[SevenNet-l3i5 (machine-learned potential)] NiTiSi2 (space group P4/mmm): incompressibility = 128 GPa
[MACE-MPA-0 (machine-learned potential)] SnZrBa2O6 (space group P4/mmm): incompressibility = 141 GPa
[DFT (PBE)] BaCsI3 (space group Pm-3m): incompressibility = 11 GPa
[DFT (PBE)] Zn3CdO4 (space group Amm2): incompressibility = 116 GPa
[DFT (PBEsol)] Ag2AlGaS4 (space group I-4): incompressibility = 74 GPa
[r2SCAN meta-GGA] InAl (space group R-3m): incompressibility = 52 GPa
[MACE-MPA-0 (machine-learned potential)] AuLiGa (space group F-43m), on the lattice of AuZnGa: incompressibility = 48 GPa
[MACE-MPA-0 (machine-learned potential)] CoMo7 (space group Cmmm): incompressibility = 274 GPa
[GFN1-xTB (tight binding)] GeSi2 (space group P-3m1): incompressibility = 79 GPa
[r2SCAN meta-GGA] NbAs (space group I41md): incompressibility = 172 GPa; vs expt.: bulk modulus = 180 GPa (tetragonal, high-pressure XRD)
[DFT (PBEsol)] GaIn2AsSb2 (space group Imm2): incompressibility = 49 GPa
[PET-OMAD-S (machine-learned potential)] CdPtMg2 (space group P63/mmc): incompressibility = 80 GPa
[DFT (PBEsol)] CuInO (space group P4322): incompressibility = 49 GPa
[DFT (PBE)] AlIn2As3 (space group P3m1): incompressibility = 50 GPa
[DFT (PBEsol)] Ge (space group Pm-3m), at 10 GPa: incompressibility = 125 GPa; vs expt.: Ge (4-coordinated, Fd-3m) at ambient pressure: bulk modulus = 75 GPa
[PET-OMat-S (machine-learned potential)] Pb2Ni3La (space group P6/mmm): incompressibility = 86 GPa
[MACE-MPA-0 (machine-learned potential)] Al3GaIn3As7 (space group R3m): incompressibility = 61 GPa
[PET-MAD-S 1.6 (machine-learned potential)] BiIn2SbTe4 (space group C2/m): incompressibility = 31 GPa
[DFT (PBE)] Heusler FeNi2Si (space group Fm-3m): incompressibility = 190 GPa
[r2SCAN+rVV10] CdI2-type ZrSe2: incompressibility = 34 GPa
[DFT-LDA] YAlO3 (space group R-3): incompressibility = 190 GPa; vs expt.: YAlO3 (Pnma): bulk modulus = 192 GPa (isothermal equation of state from diffraction to 8.8 GPa)
[MACE-MPA-0 (machine-learned potential)] TaPbO3 (space group Pm-3m): incompressibility = 181 GPa
[MACE-MPA-0 (machine-learned potential)] VZrSi2 (space group Pmc21): incompressibility = 132 GPa
[DFT (PBE)] TaC (space group F-43m): incompressibility = 224 GPa; vs expt.: TaC (rock salt, Fm-3m): bulk modulus = 283 GPa (single crystal, from measured single-crystal elastic constants)
[DFT (PBEsol)] wurtzite InAs (space group P63mc): incompressibility = 57 GPa; vs expt.: InAs (F-43m): bulk modulus = 57.94 GPa
[PET-OMat-S (machine-learned potential)] Cu2GaAlTe4 (space group I-4): incompressibility = 49 GPa
[PET-OMat-S (machine-learned potential)] Ti2SnHfO8 (space group P2): incompressibility = 171 GPa
[SevenNet-0 (machine-learned potential)] SnHfSi2O8 (space group I-4): incompressibility = 211 GPa
[PET-OMAD-S (machine-learned potential)] In7BAs8 (space group Pmm2): incompressibility = 57 GPa
[DFT (PBEsol)] TiZrMg2O6 (space group P4/mmm): incompressibility = 179 GPa
[PET-OMat-S (machine-learned potential)] ScHfCo2 (space group P4/mmm), P4/mmm order with 67% unlike pairs: incompressibility = 128 GPa
[DFT (PBEsol)] AlInO3 (space group Pm-3m): incompressibility = 195 GPa